Computed values

At the HISS level, a (11-20) film of GdCuO2 (about 7 Å thick (on the ordered crystal's own axes)) shows a maximum spin magnetic moment on a single atom of 6.909 Bohr magnetons.
At the HSE06 level, the (010) surface of FeNb2O6 in C2/m (5.6 Å film) shows a maximum spin magnetic moment on a single atom of 3.581 Bohr magnetons.
At the r²SCAN level, a thin (001)-oriented layer of PtFe<sub>2</sub> (thickness ~11 Å, Cu replacing the outermost Fe atoms) shows a maximum spin magnetic moment on a single atom of 3.179 Bohr magnetons.
According to LDA+U, cobalt pyrophosphate in No. 12 has a maximum spin magnetic moment on a single atom of 2.659 Bohr magnetons.
According to GGA-PBEsol, the (100) surface of MnAlGe in Pnma (12.4 Å film) has a maximum spin magnetic moment on a single atom of 3.044 Bohr magnetons.
At the r²SCAN+rVV10 level, a neutral H interstitial in AgCuO2 in P63/mmc (32-atom cell) shows a maximum spin magnetic moment on a single atom of 0.986 Bohr magnetons.
At the OFR2 level, RuLaBa<sub>2</sub>O<sub>6</sub> in No. 2 (remark: not the ground state) shows a maximum spin magnetic moment on a single atom of 1.975 Bohr magnetons. In the lab, it shows an ordered moment of 1.96 μB (powder, for Ru, neutron diffraction).
At the GGA-PBEsol level, Rh<sub>7</sub>Yb<sub>4</sub>As<sub>6</sub> in No. 229 shows a maximum spin magnetic moment on a single atom of 0.231 Bohr magnetons.
According to HISS, the (010) honeycomb layered Na<sub>3</sub>SbCo<sub>2</sub>O<sub>6</sub> surface (9.1 Å slab) has a maximum spin magnetic moment on a single atom of 2.711 Bohr magnetons.
At the HISS level, the (110) CrSc<sub>2</sub>F<sub>8</sub> surface in No. 12 (10.2 Å slab) shows a maximum spin magnetic moment on a single atom of 3.328 Bohr magnetons.
According to r²SCAN, TaSr<sub>15</sub>O<sub>16</sub> in No. 229 (remark: doubtful) has a maximum spin magnetic moment on a single atom of 0.086 Bohr magnetons.
According to r²SCAN, MnGa2O4 in I-4 has a maximum spin magnetic moment on a single atom of 4.244 Bohr magnetons. Measurements on MnGa2O4 (spinel, Fd-3m) find an ordered moment of 3.6 μB (for Mn, Mn2+ on tetrahedral A sites, neutron diffraction).